r2SCAN meta-GGA run on ZnMoN2 (P63/mmc, no. 194), (11-20) surface plane, film thickness 7.2 Å finished: EA = 3.89 eV
r2SCAN meta-GGA run on Cs2ThCl6 (Fm-3m, no. 225), (111) surface plane, film thickness 18.5 Å finished: specific surface energy = 0.06 J/m2
DFT (PBEsol) run on K2LiGaP2 (Ibam, no. 72) finished: orientationally averaged electronic relative permittivity εr,∞ = 6.722, directionally averaged long-wavelength refractive index = 2.593
MS-B86bl run on HfTiNbSi6 (Imm2), (110) surface, 9.1 Å film finished: E_vac − EF = 3.70 eV
DFT (PBEsol) run on MgScGa6 (P4/mmm), Ge substituting for Ga (site 1 of 2), 1 in 24 (remark: doubtful) finished: substitution energy E_sub = 0.09 eV
vdW-DF2 run on HfTaCN (R-3m), (11-20) surface, 7.9 Å film finished: density of states N(E) averaged over approximately EF ± 0.2 eV = 0.553 states/eV per atom
rVV10 run on SO3 (P21/c, no. 14), oxygen-site phosphorus (site 2 of 3), 1 out of 24 (remark: doubtful: this method may have relaxed the cell to another structure than the given one) finished: calculated widest gap in the density of states around EF = 1.266 eV, calculated occupied-unoccupied gap = 1.266 eV
r2SCAN meta-GGA run on MgC2 (P42/mnm), Ru substituting for Mg, 12.5% Ru finished: cell length a = 3.890 Å, cell parameter along the c axis = 4.817 Å, average distance from the impurity site to the 2 nearest atoms = 2.043 Å, ΔV_atom/V_atom = -4.656 %
DFT (PBEsol) run on FeCo2B (Pnma, no. 62), (010) surface plane, film thickness 9.8 Å finished: density of states N(E) averaged over approximately EF ± 0.2 eV = 1.027 states/eV per atom, spin polarization P close to the Fermi level = -54.10 %, largest atomic spin magnetic moment = 2.287 Bohr magnetons
r2SCAN meta-GGA run on Sc2Ga4AlInO12 (C2) (remark: doubtful) finished: hole effective mass (harmonic mean over directions) = 2.386 mₑ
DFT (PBEsol) run on Y2PtN2 (I4/mmm), C substituting for N, 1 in 10 finished: substitution energy E_sub = 2.95 eV
DFT (PBEsol) run on ZrTiIr2Co2Zn2 (P-4m2, no. 115), zirconium-site tantalum, 1 out of 4 finished: substitution energy E_sub = 0.31 eV
DFT-LDA run on In7GaAs5Sb3 (R3m, no. 160), neutral indium antisite on the arsenic site (site 2 of 5), relative to the pure elements, supercell of 48 atoms (remark: doubtful: it includes the strain energy of another functional's geometry) finished: defect formation energy = 1.66 eV
r2SCAN+rVV10 run on PdNi3Ga3Al (R3, no. 146), neutral carbon in an interstitial position, supercell of 32 atoms finished: density of states N(E) averaged over approximately EF ± 0.4 eV = 0.240 states/eV per atom
DFT-LDA run on CsCu4S3 (P4/mmm, no. 123), copper-site cobalt, 1 out of 16 finished: density of states N(E) averaged over approximately EF ± 0.4 eV = 0.515 states/eV per atom, spin polarization P close to the Fermi level = -8.44 %, M_tot per cell = 2.876 Bohr magnetons, largest atomic spin magnetic moment = 1.914 Bohr magnetons
DFT (PBEsol) run on MgGa3 (I4/mmm, no. 139) finished: density of states N(E) averaged over approximately EF ± 0.4 eV = 0.348 states/eV per atom
GFN1-xTB (tight binding) run on Pt3PdSe8, neutral platinum antisite on the palladium site in a sheet, supercell of 48 atoms finished: calculated widest gap in the density of states around EF = 0.935 eV, calculated occupied-unoccupied gap = 0.935 eV
DFT (PBEsol) run on Ag2HfCl6, Zn substituting for Ag in a sheet, 1 in 8 (remark: doubtful) finished: M_tot per cell = 0.500 Bohr magnetons, largest atomic spin magnetic moment = 0.072 Bohr magnetons
r2SCAN meta-GGA run on Sr2LaTaO6 (C2/m, no. 12) finished: hole effective mass (harmonic mean over directions) = 3.226 mₑ, arithmetic mean of the Voigt and Reuss shear moduli = 49.01 GPa, Hill Young's modulus EH = 131.2 GPa, Poisson's ratio (Hill) = 0.338, speed of sound (longitudinal, polycrystalline) = 5.574 km/s, isotropic aggregate VS = 2.756 km/s
r2SCAN+D3(BJ) run on Hf2TiSnS8 (C2/m, no. 12), ultrathin sheet, 2L finished: me* = 0.43 mₑ
r2SCAN meta-GGA run on Hf3Co (Cmcm, no. 63) finished: atomic volume = 19.1 Å³ per atom
HISS run on Pd5Ni (P4/mmm, no. 123), (110) surface plane, film thickness 3.8 Å finished: largest atomic spin magnetic moment = 1.615 Bohr magnetons
rVV10 run on Ca2HFCl2 (P-4m2, no. 115) finished: elastic tensor component C44 = 33.83 GPa, Poisson's ratio (Hill) = 0.279, speed of sound (longitudinal, polycrystalline) = 5.732 km/s, isotropic aggregate VS = 3.173 km/s, Debye temperature (elastic) = 409.3 K
DFT (PBEsol) run on Mg4PtPdGe2 (P-6m2, no. 187), (11-20) surface plane, film thickness 10.9 Å finished: specific surface energy = 0.99 J/m2
r2SCAN meta-GGA run on AuSnAs (P3m1, no. 156), (11-20) surface plane, film thickness 9.8 Å finished: density of states N(E) averaged over approximately EF ± 0.2 eV = 0.533 states/eV per atom
DFT (PBEsol) run on V3B2 (P4/mbm, no. 127), vanadium-site erbium (12-fold site), 1 out of 18 finished: cell length a = 5.744 Å, cell parameter along the c axis = 3.004 Å, average distance from the impurity site to the 12 nearest atoms = 2.570 Å, ΔV_atom/V_atom = 3.077 %
PBEsol+SOC run on HoAu2 (I4/mmm, no. 139) finished: largest atomic spin magnetic moment = 3.488 Bohr magnetons, largest single-atom μ_orb (magnitude) = 3.591 Bohr magnetons [experiment: ordered moment 6.4 μB (for Ho, neutron powder diffraction)]
r2SCAN meta-GGA run on Sn3Ge4 (Cm, no. 8), neutral vacancy on the germanium sublattice (site 4 of 8), tin-rich, 42 atoms/cell finished: defect formation energy = 2.07 eV
rev-vdW-DF2 run on CdMnBr4 (R-3m, no. 166), manganese-site gallium, 1 out of 4 (remark: doubtful: the moment doesn't fit the electron count, so bands are partly filled on this k-mesh) finished: M_tot per cell = 14.21 Bohr magnetons, largest atomic spin magnetic moment = 4.372 Bohr magnetons
SG4 run on SrAuAg (Pnma, no. 62), (110) surface plane, film thickness 7.9 Å finished: density of states N(E) averaged over approximately EF ± 0.2 eV = 0.444 states/eV per atom
DFT (PBEsol) run on RbGaP (C2/m, no. 12) finished: me* = 0.22 mₑ
HSE06 hybrid DFT run on LaSeO3F (P21/m, no. 11) finished: calculated minimum direct energy gap = 5.929 eV